{"formula": "trigonal C2 Si1 Ta1", "sg": "P3m1, trigonal", "xc": "r²SCAN+D3(BJ)-ATM", "electronic DOS in a window of about ±0.2 eV centered on the Fermi energy [states/eV per atom]": 0.248}
{"formula": "B1 CaTe", "case": "-2% biaxial strain parallel to (111)", "xc": "PBE+rVV10L", "strain-induced change in total energy [meV per atom]": 5.639, "avg. in-plane stress (+ = tension) [GPa]": -1.439}
{"formula": "CdPbF4", "sg": "P4/mmm", "xc": "DFT-PBE", "hole effective mass (harmonic mean over directions) [m_e]": 2.382}
{"formula": "NiAs-type IrSn", "sg": "P63/mmc", "case": "-1.6% biaxial strain in the (0001) plane", "xc": "DFT-r2SCAN", "electronic DOS in a window of about ±0.2 eV centered on the Fermi energy [states/eV per atom]": 0.350, "average electron speed at the Fermi level [10⁵ m/s]": 8.830, "intraband plasma frequency ωp (isotropic average) [eV]": 6.593, "in-plane Drude plasma frequency [eV]": 7.148, "intraband plasma frequency ωp (E ∥ c) [eV]": 5.311, "directionally averaged resistivity–mean free path product [10⁻¹⁶ Ω m²]": 11.08}
{"formula": "delafossite YCuO2", "sg": "R-3m", "xc": "DFT-PBEsol", "remark": "without LO-TO splitting", "ω_max(Γ) [1/cm]": 675}
{"formula": "Ta3AlC", "sg": "Pm-3m", "xc": "SevenNet-l3i5 (machine-learned potential)", "remark": "without LO-TO splitting", "ω_max(Γ) [1/cm]": 542}
{"formula": "Mg2Si", "sg": "Fm-3m", "case": "+1% biaxial strain in the (110) plane, other dimensions held", "xc": "DFT-r2SCAN", "strain-induced change in total energy [meV per atom]": 1.956, "avg. in-plane stress (+ = tension) [GPa]": 1.453}
{"formula": "HfSiC2", "sg": "P3m1", "case": "+1.6% biaxial strain in the (0001) plane", "xc": "TASK", "average electron effective mass [m_e]": 0.30}
{"formula": "cubic Ti₃Sb", "xc": "RPBE", "electronic DOS in a window of about ±0.2 eV centered on the Fermi energy [states/eV per atom]": 1.756}
{"formula": "T2-MgAl₂C₂", "case": "+2% axial strain in the [112̄0] direction", "xc": "mBJ", "average electron effective mass [m_e]": 0.40}
{"formula": "TiAl3", "sg": "P4/mmm", "case": "on the lattice of CoAl3", "xc": "DFT-PBEsol", "remark": "doubtful", "average electron speed at the Fermi level [10⁵ m/s]": 3.684}
{"formula": "tetragonal As2 B1 Ga1", "sg": "P4̄m2, tetragonal", "case": "+2.4% biaxial strain parallel to (001)", "xc": "DFT-PBE", "calculated smallest valence-to-conduction band gap at the same k-point [eV]": 0.548}
{"formula": "rhombohedral Ca1 Tl1", "sg": "R3̄m, rhombohedral", "xc": "DFT-PBEsol", "bulk modulus B0 [GPa]": 37}
{"formula": "Ca3Bi2", "sg": "P-3m1", "xc": "DFT-PBEsol", "G_VRH [GPa]": 14.41, "aggregate Young's modulus Y (VRH) [GPa]": 37.70, "elastic stiffness constant C11 [GPa]": 58.48, "elastic stiffness constant C12 [GPa]": 26.71, "elastic stiffness constant C13 [GPa]": 27.41}
{"formula": "trigonal C3 Nb2 Ta1", "sg": "P3̄m1, trigonal", "xc": "DFT (LDA)", "remark": "doubtful: it includes the strain energy of another functional's geometry", "formation energy per atom [eV/atom]": -0.68}
{"formula": "KI", "sg": "Fm-3m", "lab value": "band gap 6.2 eV (rocksalt)", "xc": "HSE06@PBE", "calculated band gap [eV]": 4.91}
{"formula": "hexagonal Au1 Ge1 Sc1", "sg": "P6₃mc, hexagonal", "case": "P = 2.5 GPa", "lab value": "Au1 Ge1 Sc1 (P63mc) at ambient pressure: volume 18.34 Å³/atom (diffraction)", "xc": "PET-OMat-S (machine-learned potential)", "average volume per atom [Å3/atom]": 18.6}
{"formula": "NaH", "sg": "Fm-3m", "case": "at 3 GPa", "xc": "DFT-PBE", "calculated band gap [eV]": 3.94}
{"formula": "Ga1 N1", "case": "-0.75% biaxial strain parallel to (0001)", "xc": "GFN1-xTB (tight binding)", "strain-induced change in total energy [meV per atom]": 0.987, "avg. in-plane stress (+ = tension) [GPa]": -1.647}
{"formula": "Ta", "sg": "Im-3m", "case": "+2% biaxial strain in the (001) plane", "lab value": "unstrained Ta (Im-3m): plasma energy 7.2 eV (295 K, Drude fit)", "xc": "DFT-PBEsol", "electronic DOS in a window of about ±0.2 eV centered on the Fermi energy [states/eV per atom]": 1.351, "average electron speed at the Fermi level [10⁵ m/s]": 5.870, "intraband plasma frequency ωp (isotropic average) [eV]": 8.878, "in-plane Drude plasma frequency [eV]": 8.697, "intraband plasma frequency ωp (E ∥ c) [eV]": 9.229, "directionally averaged resistivity–mean free path product [10⁻¹⁶ Ω m²]": 4.207}
{"formula": "Se1 Zn1", "case": "+1.5% biaxial strain parallel to (001)", "lab value": "unstrained Se1 Zn1 (zincblende, F-43m): hole mass 0.6 m_e", "xc": "r²SCAN+D3(BJ)", "hole effective mass (harmonic mean over directions) [m_e]": 0.276, "strain-induced change in total energy [meV per atom]": 2.685, "avg. in-plane stress (+ = tension) [GPa]": 1.194}
{"formula": "L12 LaTl3", "sg": "Pm-3m", "lab value": "formation enthalpy -0.4691 eV/atom (AuCu3 type, 298 K, DTA)", "xc": "DFT (LDA)", "formation energy per atom [eV/atom]": -0.45}
{"formula": "Te1 Zn1", "lab value": "shear modulus 23.5 GPa, Young's modulus 64 GPa (zincblende, isotropic polycrystal average), C11 72.2 GPa (cubic), C12 40.8 GPa (zincblende, 298 K), C44 31.2 GPa (300 K)", "xc": "DFT-PBEsol", "G_VRH [GPa]": 24.15, "aggregate Young's modulus Y (VRH) [GPa]": 62.75, "elastic stiffness constant C11 [GPa]": 72.94, "elastic stiffness constant C12 [GPa]": 41.61, "elastic stiffness constant C44 [GPa]": 32.29}
{"formula": "rhombohedral ordered Al₀.₅Sc₀.₂₅In₀.₂₅N", "sg": "R3̄m, rhombohedral", "xc": "DFT-PBEsol", "static refractive index n(0) averaged over directions": 2.766, "linear birefringence (e-ray index minus o-ray index)": 0.026}
{"formula": "ThCr2Si2-type BaZn₂P₂", "xc": "PET-OMAD-S (machine-learned potential)", "elastic stiffness constant C44 [GPa]": 28.95, "νH": 0.257, "speed of sound (longitudinal, polycrystalline) [km/s]": 4.411, "isotropic aggregate VS [km/s]": 2.521, "θD^el [K]": 304.7}
{"formula": "TlSe-type TlInTe₂", "case": "at the lattice parameters of TlInSe₂", "xc": "DFT-r2SCAN", "average nearest-neighbor distance ⟨dNN⟩ [Å]": 2.950, "average Te-site bond length (2 nearest neighbors) [Å]": 2.787}
{"formula": "tetragonal ordered Sc₀.₅Al₀.₅N", "sg": "P4/nmm, tetragonal", "case": "+0.8% biaxial strain parallel to (001)", "xc": "RPBE", "strain-induced change in total energy [meV per atom]": 1.280, "avg. in-plane stress (+ = tension) [GPa]": 2.618}
{"formula": "cristobalite-type BPO₄", "sg": "I4̄, tetragonal", "case": "+3% biaxial strain parallel to (100)", "lab value": "unstrained BPO4 (I-4): volume 10.38 Å³/atom (diffraction)", "xc": "optB88-vdW", "average volume per atom [Å3/atom]": 11.0}
{"formula": "B2 NiAl", "xc": "DFT-r2SCAN", "electronic DOS in a window of about ±0.2 eV centered on the Fermi energy [states/eV per atom]": 0.401, "average electron speed at the Fermi level [10⁵ m/s]": 7.414}
{"formula": "Ni3Sn2Te2", "sg": "R-3m", "xc": "PET-MAD-S 1.6 (machine-learned potential)", "G_VRH [GPa]": 25.63, "aggregate Young's modulus Y (VRH) [GPa]": 68.37, "elastic stiffness constant C11 [GPa]": 103.2, "elastic stiffness constant C12 [GPa]": 54.75, "elastic stiffness constant C13 [GPa]": 57.87, "elastic stiffness constant C33 [GPa]": 77.20}
{"formula": "hexagonal Al5 Mo1", "sg": "P6₃22, hexagonal", "xc": "DFT (LDA)", "electronic DOS in a window of about ±0.4 eV centered on the Fermi energy [states/eV per atom]": 0.197}
{"formula": "Nb", "xc": "DFT-PBE", "electronic DOS in a window of about ±0.4 eV centered on the Fermi energy [states/eV per atom]": 1.320}